Simulation summary

HSE06 run on TaRh2B4 in Immm finished: mean atomic volume = 9.4 Å^3/atom
r²SCAN run on LaAuO3 in Ama2 finished: mean atomic volume = 15.1 Å^3/atom [lab value: LaAuO3 (Pbcm): volume = 15.02 Å³/atom (diffraction)]
GGA-PBEsol run on Pb2MgSnTe4 in R3m, biaxially strained by -1% in the (11-20) plane finished: mean atomic volume = 30.6 Å^3/atom
PET-OMat-S+D3(BJ) (machine-learned potential) run on PbF4 in I4/mmm, biaxially strained by +1.5% in the (001) plane finished: mean atomic volume = 15.7 Å^3/atom [lab value: unstrained PbF4 (I4/mmm): volume = 14.48 Å³/atom (diffraction)]
GGA-PBEsol run on α-Mg2C3 finished: mean atomic volume = 12.5 Å^3/atom
r2SCAN+rVV10 run on CaRuO4 in I4_1/a finished: mean atomic volume = 12.7 Å^3/atom
PET-MAD-S 1.6 (machine-learned potential) run on θ-TaN in P-6m2, biaxially strained by -1.5% in the (10-10) plane finished: mean atomic volume = 10.5 Å^3/atom [lab value: unstrained TaN (P-6m2): volume = 10.78 Å³/atom (diffraction)]
LDA run on HfS3 in P2_1/m, +4.5% uniaxial deformation along [010] finished: mean atomic volume = 19.6 Å^3/atom
r2SCAN+D3(BJ) run on Cu2PbCl6 in R3 finished: mean atomic volume = 24.4 Å^3/atom
optB88-vdW run on NbWSSe3 in P3m1, pressure: 2 GPa finished: mean atomic volume = 20.3 Å^3/atom
HSEsol run on CsCl-type PdLi finished: mean atomic volume = 12.7 Å^3/atom [lab value: volume = 13.31 Å³/atom (diffraction)]
GGA-PBEsol run on HfAu4 in I4/m, +0.5% uniaxial deformation along [001] finished: mean atomic volume = 17.4 Å^3/atom
rVV10 run on 2H-VSe2 in P6_3/mmc finished: mean atomic volume = 21.1 Å^3/atom
optB88-vdW run on SnPb3F4Br4 in Cm, -1.6% uniaxial deformation along [010] (remark: doubtful: the cells may differ in a second way, such as a distortion that only some of them made, so their differences needn't come from the stated change) finished: mean atomic volume = 27.8 Å^3/atom
GGA-PBEsol run on CsNa2Bi in Pmmn, pressure: 3 GPa finished: mean atomic volume = 29.4 Å^3/atom
PET-OMAD-S (machine-learned potential) run on SnSi7C8 in F-43m finished: mean atomic volume = 11.0 Å^3/atom